DFT results

Compound; Space group; Case; lab value; Method; Calculated band gap [eV]
NbWMo₂; Immm, orthorhombic; -; -; r2SCAN; 0.00
CoCu₃Al₆; P3m1, trigonal; -; -; HISS; 0.00
MgScNi; Cmcm, orthorhombic; (001)-oriented surface, d_slab = 3.8 Å; -; mBEEF; 0.00
Sr₃P₂; P3̄m1, trigonal; -; -; HISS+SOC; 1.41
Mg2SbAsTe4Br2; Cm; -; -; HSE06; 1.56
Sb4TeSe5; Cm; -; -; HSE06+D3(BJ); 0.39
La₃Ga₂Ge₄; C2/m, monoclinic; (110)-oriented surface, d_slab = 12.0 Å; -; HSE06; 0.00
HfSe; I4₁md, tetragonal; (100)-oriented surface, d_slab = 8.8 Å; -; PBEsol; 0.00
K5Rb3Th2Se8; P1; -; -; HSE06; 2.55
Sc₂Cu₄Al₅Ga; Cmmm, orthorhombic; -; -; mBEEF; 0.00
LuPtAl; Pnma, orthorhombic; (100)-oriented surface, d_slab = 10.0 Å; -; HSEsol+SOC; 0.00
CdHg₂Te₃; Cc, monoclinic; (010)-oriented surface, d_slab = 6.9 Å; -; HSE06; 1.62
Zr₂NiCu; P2₁/m, monoclinic; (001)-oriented surface, d_slab = 5.9 Å; -; HSE06; 0.00
Rh₃Cu; R3̄m, rhombohedral; (112̄0)-oriented surface, d_slab = 8.0 Å; -; r2SCAN+SOC; 0.00
monoclinic ZrO2; P21/c; (001) surface, 10.4 Å film; bulk ZrO2 (P21/c): band gap = 5.5 eV; HSE06@PBE; 5.45
ZrNiAuAl; -; slab cut parallel to the (101̄0) plane, ~11 Å thick, outermost Au replaced by Pd; -; rev-vdW-DF2; 0.00
Sc₃GeS₂; -; slab cut parallel to the (001) plane, thickness ≈ 11 Å, indexed as {110} in the underlying cubic cell, Al substituted for the outermost Sc; -; HSE06; 0.00
Y3Pd; Pnma; (100) surface, 7.0 Å film; bulk Y3Pd (Pnma): band gap = 0 eV (metallic, no gap); r2SCAN; 0.00
Pt2Te; P63/mmc; -; -; HSE06; 0.00
HfTiTaPd; P4mm; (110) surface, 11.4 Å film; -; LDA; 0.00
Pb₃SSeTe; C2/m, monoclinic; (110)-oriented surface, d_slab = 12.4 Å; -; HSE06; 1.46
TiPt₂Cu; P4/mmm, tetragonal; -; -; TM; 0.00
Nb2RhAu2; Immm; (110) surface, 9.3 Å film; -; HISS+SOC; 0.00
Cd₂STe; R3m, rhombohedral; -; -; LDA; 0.00